{"formula": "Pb3MgS4", "sg": "Cmmm", "xc": "MACE-MPA-0 (machine-learned potential)", "remark": "without LO-TO splitting", "maximum zone-center phonon frequency (no LO-TO splitting) [cm-1]": 255}
{"formula": "Mg2ZrRu4Ge", "sg": "P4/mmm", "xc": "DFT-HSE06", "cell volume per atom [Å³ per atom]": 14.8}
{"formula": "TaTi2S4Se2", "sg": "P3m1", "xc": "PBEsol+DMFT", "maximum long-time d-shell magnetic moment in the paramagnetic phase [μ_B]": 0.046, "largest instantaneous d-shell magnetic moment [μ_B]": 1.451, "quasiparticle mass renormalization": 1.005}
{"formula": "TiCu3", "sg": "Pm-3m", "xc": "MACE-MPA-0 (machine-learned potential)", "ΔEf [eV/atom]": 0.09}
{"formula": "NaBaLaBr6", "sg": "P3", "case": "+1% biaxial strain in the (0001) plane, other dimensions held", "xc": "DFT-r2SCAN", "remark": "doubtful", "harmonic average of the effective mass of holes over crystal directions [m0]": 1.982}
{"formula": "PbLaAlS4", "sg": "P2_1/m", "xc": "PET-MAD-S 1.6 (machine-learned potential)", "ΔEf [eV/atom]": -1.54}
{"formula": "tetragonal strontium titanate", "case": "+0.75% biaxial strain parallel to (110)", "xc": "HSE06+BSE", "lowest direct exciton binding energy [eV]": 0.373, "refractive index at λ = 589 nm from the Bethe–Salpeter equation": 2.501, "observed": "unstrained SrTiO3 (cubic, Pm-3m): refractive index = 2.41 (mean index)"}
{"formula": "PuIr3B2", "sg": "P6/mmm", "case": "+2.4% biaxial strain in the (0001) plane", "xc": "DFT-r2SCAN", "remark": "doubtful; without LO-TO splitting", "maximum zone-center phonon frequency (no LO-TO splitting) [cm-1]": 643}
{"formula": "BeHg3S2Se2", "sg": "R3m", "case": "at the lattice parameters of BeCd3S2Se2", "xc": "DFT-r2SCAN", "avg. NN distance rNN [Å]": 2.412, "average distance from the Hg site to its 4 nearest neighbors [Å]": 2.581}
{"formula": "tristrontium aluminate", "sg": "I4/mmm", "case": "-1.2% biaxial strain parallel to (100)", "xc": "PBEsol+D3(BJ)", "theoretical direct gap Eg,dir [eV]": 2.172, "observed": "unstrained Sr3Al2O6 (Pa-3): band gap = 6.3 eV"}
{"formula": "Ta2Co", "sg": "I4/mcm", "case": "+3% uniaxial strain along [110]", "xc": "PET-OMAD-S (machine-learned potential)", "cell volume per atom [Å³ per atom]": 15.2, "observed": "unstrained Ta2Co (I4/mcm): volume = 15.49 Å³/atom (diffraction)"}
{"formula": "GaAl4N2P3", "sg": "I-4m2", "case": "uniaxially strained by +0.5% along [001]", "xc": "DFT-HSE06", "theoretical Eg [eV]": 0.57}